With r2SCAN+rVV10, we obtain for C9H12N6OS (space group P-1) a C 2p electron count per atom (filled states) of 2.5, a band center ε_2p − E_VBM of occupied C states of -6.06 eV, a H 1s electron count per atom (filled states) of 0.6, a band center ε_1s − E_VBM of occupied H states of -6.81 eV, an O 2p electron count per atom (filled states) of 4.7 and a band center ε_2p − E_VBM of occupied O states of -3.51 eV.
With r2SCAN+rVV10, we obtain for C₆H₁₀CdN₄O₈S₂ (space group P2₁/c) a volume of 10.2 Å³ per atom. As measured, C6H10CdN4O8S2 (P21/c) has a volume of 10.65 Å³/atom (298 K, diffraction).
Calculations on LaBaGe (space group P4/nmm) with r²SCAN yield a volume of 35.4 Å³ per atom.
With r²SCAN, we obtain for In₂Zr₂Hf₃ (space group C2/m) a volume of 22.1 Å³ per atom.
With r²SCAN, we obtain for Al₂Pd₉Te (space group P4/mmm) a ΔHf of -0.47 eV per atom.
With r2SCAN+rVV10, we obtain for C10H8N2O4S (space group P-1) an electron effective mass along a direction 14° from [101̄] of 1.7 m_e, an electron effective mass along a direction 15° from [11̄0] of 4.3 m_e and an electron effective mass along a direction 12° from [111] of 16 m_e.
With r2SCAN+rVV10, we obtain for C₁₈H₂₆N₄O₁₂Zn (space group P1̄) an electron effective mass at 20° from the b axis of 5.9 m_e and a mn* at 21° to the bc-plane normal of 10 m_e.
With r²SCAN, we obtain for Sn₂PtY₂ (space group C2/m) an elastic stiffness constant C11 of 164 GPa, an elastic stiffness constant C12 of 58.6 GPa, an elastic stiffness constant C13 of 48.3 GPa, an elastic stiffness constant C22 of 142 GPa, an elastic stiffness constant C23 of 79.7 GPa and an elastic stiffness constant C33 of 132 GPa.
With HSE06, we obtain for NiTaP₈ (space group P3̄1c) a calculated bandgap of 0.00 eV.
With r²SCAN, we obtain for ScRu2Ga2 (space group P4/mbm) a plasma frequency ωp of 3.35 eV, a root-mean-square Fermi velocity of 4.49 ×10⁵ m/s, a ρ0λ product of 21.0 ×10⁻¹⁶ Ω m², a lowest plasma frequency ωp of 3.30 eV, a ħω_p (max) of 3.45 eV and a best-axis ρλ of 18.8 ×10⁻¹⁶ Ω m².
With r²SCAN, we obtain for Zn₄Pd₁₅Sc (space group P4/mmm) a DOS(EF) of 0.96 per eV per atom.
With r2SCAN+rVV10, we obtain for MgO₂F₂ (space group C2/m) a calculated bandgap of 2.55 eV.
Calculations on IrNb₂Te₆ (space group C2/m) with r2SCAN+rVV10 yield an electric field gradient Vzz at Nb of 6.07 ×10²¹ V/m², an EFG asymmetry (Nb) of 0.61, an abs(CQ) for Nb of 47.0 MHz and a Nb NQR frequency ν_NQR (highest line) of 7.58 MHz.
With r²SCAN, we obtain for Cr5Ir6Al (space group Immm) a calculated bandgap of 0.00 eV.
Calculations on IrRhLaO₆ (space group P3̄1c) with HSE06 yield a calculated bandgap of 1.02 eV.
With r2SCAN+U+rVV10, we obtain for MnNaCsBr₄ (space group P2₁/m) an energy separation to the next valence band of the same spin of 0.24 eV.
With r²SCAN, we obtain for Ti₂ZrPb₃O₉ (space group Cm) a density of states effective mass for electrons of 3.3 m_e, a conduction-band effective DOS at 300 K of 1.5e+20 per cm³, an energy of the next conduction band above the lowest one of 0.51 eV, a hole eff. mass of 0.60 m_e, a hole DOS mass mdh of 1.0 m_e and a valence-band effective DOS at 300 K of 2.7e+19 per cm³.
Calculations on SnSr₂Ge₂ (space group Cmmm) with r²SCAN yield an electric field gradient Vzz at Sr of 2.55 ×10²¹ V/m², an EFG asymmetry (Sr) of 0.47, an abs(CQ) for Sr of 18.8 MHz, a Sr NQR frequency ν_NQR (highest line) of 3.08 MHz, an electric field gradient Vzz at Sn of -23.3 ×10²¹ V/m² and an EFG asymmetry (Sn) of 0.77.
With r2SCAN+rVV10, we obtain for CeTl₉Te₆ (space group I4/m) an elastic stiffness constant C16 of 0.5 GPa.
Calculations on ordered Mg₀.₂₅Cd₀.₂₅Zn₀.₅Se (space group I4̄2m) with r2SCAN+rVV10 yield an elastic stiffness constant C11 of 74.4 GPa, an elastic stiffness constant C12 of 50.7 GPa, an elastic stiffness constant C13 of 50.9 GPa, an elastic stiffness constant C33 of 79.9 GPa, an elastic stiffness constant C44 of 28.6 GPa and an elastic stiffness constant C66 of 31.6 GPa.
Calculations on Sr2MgIn4Al3 (space group P-4m2) with r²SCAN yield an electric field gradient Vzz at Sr of 2.06 ×10²¹ V/m², an EFG asymmetry (Sr) of 0.70, an abs(CQ) for Sr of 15.2 MHz, a Sr NQR frequency ν_NQR (highest line) of 2.42 MHz, an electric field gradient Vzz at Mg of -1.06 ×10²¹ V/m² and an EFG asymmetry (Mg) of 0.00.
With r²SCAN, we obtain for ordered Ta₁.₅Nb₁.₅Ir (space group R32) an abs(CQ) for Nb of 60.4 MHz and a Nb NQR frequency ν_NQR (highest line) of 10.1 MHz.
Calculations on Mo₅Sc (space group C2/m) with r²SCAN yield a real dielectric function ε1(633 nm) of -2.0 and an ε″(633 nm) of 34.
Calculations on MnTlTeO₆ (space group P312) with r²SCAN yield a CIELAB lightness of 49, an a* (CIELAB colour) of 11, a CIELAB b* (+ yellow, − blue) of -9 and a C*ab of 15.